Simulation summary

Formula & Space group & System & lab value & Theory & Remark & Heat of formation [eV atom⁻¹] \\
\hline
As2 In3 Li1 Te2 & P$\bar{4}$m2 & - & - & GGA-PBEsol & - & -0.38 \\
Cd2 Fe1 & Cmcm & - & - & HSE & - & 0.12 \\
Ag5 La1 & P6/mmm & - & - & GGA-PBEsol & - & -0.16 \\
B2SiGe3P2 & C2 & - & - & r²SCAN & - & -0.07 \\
C4 Nb1 V1 W2 & Cmm2 & - & - & r²SCAN+SOC & - & -0.17 \\
Ba2 F5 & Ibam & - & - & HSE & - & -3.27 \\
chalcopyrite cadmium germanium phosphide & - & - & formation enthalpy -97.2 kJ/mol, or -0.252 eV/atom & BEEF-vdW & - & -0.10 \\
La1 O6 Sr2 Ta1 & R$\bar{3}$ & - & - & LDA & - & -3.47 \\
Cu1 Mn1 Ni2 & C2/c & - & - & r²SCAN+rVV10 & not the ground state; doubtful: it includes the strain energy of another functional's geometry & -0.05 \\
CdAu2Zn & P4/mmm & - & - & HSE & - & -0.20 \\
InGa2Zn & P4/mmm & - & - & GGA-PBEsol & - & 0.12 \\
F6 In2 Mg1 Mn1 & Fm$\bar{3}$m & - & - & HSE & - & -2.60 \\
Rh5 Zn1 & Cmmm & - & - & GGA-PBEsol & - & -0.06 \\
Ni1 P2 V1 & P6$_3$/mmc & - & - & GGA-PBEsol & - & -0.73 \\
CaNb2O6 & C2/m & - & CaNb2O6 (Pbcn): formation enthalpy -2664 kJ/mol (powder, 298.15 K) & WC & doubtful: it includes the strain energy of another functional's geometry & -2.95 \\
As1 K2 Mg2 P1 & P4mm & 1/1 superlattice & - & LAK & doubtful: it includes the strain energy of another functional's geometry & -0.78 \\
Au2 Hf1 Sr1 & P4/mmm & - & - & r²SCAN+rVV10 & - & -0.58 \\
Al3 Li1 Ti2 & Cmmm & - & - & TPSS & doubtful: it includes the strain energy of another functional's geometry & -0.30 \\
Cu2 Se1 Si1 Te2 & Cmc2$_1$ & - & - & BEEF-vdW & doubtful: it includes the strain energy of another functional's geometry & -0.09 \\
Ga5 N2 Sb3 & R3m & - & - & HSE & - & 0.19 \\
copper selenophosphate & P$\bar{4}$3m & - & - & LDA & doubtful: it includes the strain energy of another functional's geometry & -0.10 \\
Bi1 Ge2 Sb1 Se5 & Cm & - & - & LDA & doubtful: it includes the strain energy of another functional's geometry & -0.20 \\
lanthanum trialuminide & Pmmn & - & LaAl3 (P63/mmc): formation enthalpy -176 kJ/mol, or -0.456 eV/atom (powder, direct calorimetry) & GGA-PBEsol & - & -0.39 \\
GeSiO4 & Cmmm & - & - & vdW-DF & - & -2.18 \\
Hf1 N4 Nb1 V2 & P3m1 & - & - & r²SCAN+rVV10 & - & -1.38 \\
Hf1 P6 Sc3 Zr2 & C2/m & - & - & HSE & - & -1.62 \\
Al2 As1 Ga2 N3 & Pmm2 & - & - & LDA+SOC & doubtful: it includes the strain energy of another functional's geometry & -0.78 \\
As2 Ba1 Ca1 Sr1 & Cmc2$_1$ & - & - & GGA-PBEsol & - & -1.15 \\
ordered TiGe$_{0.5}$Si$_{1.5}$ & P4/mmm & - & - & BEEF-vdW & - & -0.28 \\
Ba1 Cu6 Ga3 Sr2 & C2/m & - & - & r²SCAN & - & -0.26 \\
BaBO3 & P1 & - & - & RPA@r²SCAN & - & -2.61 \\
MgPb2S2Se & Immm & - & - & r²SCAN+rVV10 & - & -0.97 \\